- YNbF6 (C2/m, monoclinic): r²SCAN atomic volume 15.3 Å³ per atom
- Ba10(PO4)6S (P-3, trigonal): r²SCAN atomic volume 17.1 Å³ per atom; vs observed: volume 17.00 Å³/atom (diffraction)
- Y2NbO5 (P2_12_12_1, orthorhombic): r²SCAN enthalpy of formation -3.44 eV per atom
- Co9Ge4B2 (I-42m): PBEsol+DMFT at 600 K with a fixed double counting, paramagnetic computed paramagnetic-phase band gap from dynamical mean-field theory 0.0 eV, effective mass enhancement from dynamical mean-field theory 1.52, DMFT Sommerfeld coefficient per mole of formula units 56.6 mJ/(mol K²), largest equal-time local moment along one axis in DMFT 1.42 μ_B, maximum single-axis long-lived local moment of the paramagnetic phase from DMFT 0.27 μ_B
- calcium metasilicate (I4/mcm, tetragonal): r²SCAN computed energy band gap 5.01 eV
- Ni2CoS6 (Pnnm, orthorhombic): r²SCAN largest local moment 1.21 μ_B, μ0M 0.00 T, E(lowest non-FM order) − E(FM) -3 meV per magnetic atom
- Th2Co2In (P4/mbm, tetragonal), (110) facet, no spin: r²SCAN specific surface energy 1.34 J/m^2
- Y2Zn2O5 (P2_1/c, monoclinic): r²SCAN enthalpy of formation -2.80 eV per atom
- monoclinic Gd2O3 (C2/m): r²SCAN largest local moment 6.85 μ_B, μ0M 0.00 T, E(lowest non-FM order) − E(FM) -4.9 meV per magnetic atom
- BiNbReO6 (Pna2_1, orthorhombic), (001) facet: r²SCAN (remark: may be polar) specific surface energy 1.08 J/m^2
- Cr2SiOSe4 (P3m1, trigonal): r2SCAN+rVV10 theoretical density 4.55 g/cm³, energy above the convex hull of competing phases 51 meV/atom, cohesive energy 4.38 eV per atom, density of states at the Fermi level 0.02 per eV per atom
- neodymium disulfide (Pnma, orthorhombic): HSE06 (remark: 4f levels left out) computed energy band gap 1.04 eV
- In2Sb2Te3 (R-3m, rhombohedral): rev-vdW-DF2 theoretical density 6.55 g/cm³, energy above the convex hull of competing phases 1 meV/atom, density of states at the Fermi level 0.26 per eV per atom
- bromine (Cmcm, orthorhombic), no spin: r2SCAN+rVV10 enthalpy of formation -0.01 eV per atom
- Ca4TiO5 (C2/m, monoclinic): r2SCAN+U atomic volume 13.9 Å³ per atom
- NiTi2Te5 (R-3m, rhombohedral): r2SCAN+rVV10 theoretical density 6.40 g/cm³, energy above the convex hull of competing phases -5 meV/atom, cohesive energy 4.09 eV per atom, density of states at the Fermi level 0.42 per eV per atom